Computed values

Compound & Space group & Case & Method & Remark & Result & measured \\
\hline
Mn2SnS4 & Cmmm & N substituting for S (5-fold site), 1 in 16 & r2SCAN & doubtful & net spin moment of the cell 0.068 μB; largest spin moment on one atom 4.386 μB & - \\
Na2MnNiO4 & P2/m & neutral Mn-on-Ni antisite, 32-atom cell & PBEsol+U & - & net spin moment of the cell 23 μB; largest spin moment on one atom 3.463 μB & - \\
Al3AsGa4Sb6 & Cm & Zn(Ga) defect (site 3 of 4), 1 in 12 & r2SCAN & - & lattice constant a 7.457 Å; lattice constant b 4.306 Å; lattice constant c 24.66 Å; mean distance from the doped site to its 4 nearest neighbours 2.615 Å; change in volume per atom -0.348 % & - \\
KLaS2 & R-3m & (11-20) surface, 6.4 Å film & HSE06 & - & calculated band gap 2.8 eV & KLaS2 (R-3m): band gap = 3.82 eV (doped, band edge in photoluminescence excitation) \\
TaW4Mo & P21/m & - & MACE-MPA-0 (machine-learned potential) & - & bulk modulus 342 GPa & - \\
CO3Sr (110) surface & Ama2 & 10.7 Å film & HSE06 & - & calculated band gap 5.7 eV & - \\
W3Mo2S5Se5 & Cm & sheet, 2 layers & HSE06+D3(BJ) & doubtful & electron affinity 3.7 eV & - \\
ZrTiAg & I4mm & (110) surface, 8.7 Å film & HSE06 & doubtful: it includes the strain energy of another functional's geometry & surface energy 2.0 J/m2 & - \\
S3SeSnTi & - & nanosheet & HSE06 & - & calculated widest gap near the Fermi level 0.463 eV; calculated gap between filled and empty levels 0.463 eV & - \\
GeHfO4 & P4/nbm & neutral V(Ge) defect, 48-atom cell & optB88-vdW & - & net spin moment of the cell 4 μB; largest spin moment on one atom 0.747 μB & - \\
AuY2Zn7 & P-4m2 & neutral Zn(Y) defect, 30-atom cell & HSE06 & - & density of states within about 0.4 eV of the Fermi level 0.413 states/eV per atom & - \\
In3Yb & - & film, in (111) orientation,, about 8 Å thick & r2SCAN & - & work function 3.8 eV & - \\
Mo4Nb4W3 & - & film, in (110) orientation,, about 9 Å thick (on the ordered crystal's own axes), with Ta for the outermost W & MS0 & - & work function 4.2 eV & - \\
4Hb-Se2Ta & - & Ni(Ta) defect (site 2 of 2), 1 in 12 & TM & doubtful & net spin moment of the cell 0.398 μB & - \\
BaGa2O7Sb2 & R32 & - & r2SCAN & - & mean electron effective mass 0.94 m_e & - \\
Ag8BiCa2Sb & P-4m2 & - & r2SCAN & - & density 8.303 g/cm³; mean distance to the nearest neighbour 2.971 Å; mean distance from Bi to its 16 nearest neighbours 3.355 Å; mean distance from Sb to its 16 nearest neighbours 3.344 Å & - \\
AsGa4N2P (010) surface & Cm & 5.3 Å film & LDA & doubtful: it includes the strain energy of another functional's geometry & surface energy 0.7 J/m2 & - \\
hexagonal perovskite Ba5Nb4O15 & - & - & LDA & doubtful: it includes the strain energy of another functional's geometry & formation energy -3.3 eV/atom & - \\
S8Sn3Zr & P3m1 & - & HSE06+D3 & - & lattice constant a 3.652 Å; lattice constant c 24.39 Å & - \\
AsO4Ru & I41md & N(O) defect (next to 2 As and 1 Ru), 1 in 16 & AM05 & - & density of states within about 0.4 eV of the Fermi level 0.393 states/eV per atom & - \\
CdHg3Se3Te & R3m & - & PBEsol & - & bulk modulus 48 GPa & - \\
Au5InPd6 & Immm & - & PET-OMat-S (machine-learned potential) & - & formation energy -0.2 eV/atom & - \\
PtS3TeZr & P3m1 & neutral S(Te) defect, 24-atom cell, from the pure elements & rVV10 & - & formation energy -0.5 eV & - \\
Ge3Si4Sn5 & Pm & Bi(Sn) defect (site 5 of 5), 1 in 10 & LDA & doubtful: it includes the strain energy of another functional's geometry & substitution energy 0.7 eV & - \\
AlAu4 (001) surface & I4/m & 9.5 Å film & SCAN+rVV10 & - & density of states within about 0.2 eV of the Fermi level 0.360 states/eV per atom & - \\
Ge2RhSiSr & I4mm & neutral Rh(i) defect, 25-atom cell, from the pure elements & MACE-MPA-0 (machine-learned potential) & - & formation energy 0.5 eV & - \\
MgBiS2Br & C2/m & (100) surface, 18.9 Å film & HSE06 & - & mean distance to the nearest neighbour 2.563 Å; distance between the film's outermost nuclei 17.49 Å; shortest distance between two atoms 2.459 Å & - \\
AuBa3 & R-3m & - & PET-OMAD-S (machine-learned potential) & - & shear modulus (Hill average) 4.95 GPa; Young's modulus (Hill average) 12.52 GPa; elastic constant C11 19.91 GPa; elastic constant C12 3.29 GPa; elastic constant C13 3.93 GPa; elastic constant C33 17.89 GPa & - \\
O2PdRb2 & Immm & - & PBEsol & - & lowest optical phonon at the zone centre (negative if imaginary) 64.65 cm⁻¹ & - \\
F6GeHg & R-3 & S(F) defect, 1 in 24 & r²SCANh & - & calculated widest gap near the Fermi level 2.637 eV; calculated gap between filled and empty levels 2.637 eV; net spin moment of the cell 1 μB; largest spin moment on one atom 0.680 μB & - \\
Ac2CoCuO6 & C2/m & neutral V(Co) defect, 40-atom cell & PBEsol & doubtful & net spin moment of the cell 5.623 μB & - \\
Ti5V7 (10-10) surface & P-3m1 & 12.9 Å film & HSE12s & - & work function 4.0 eV & - \\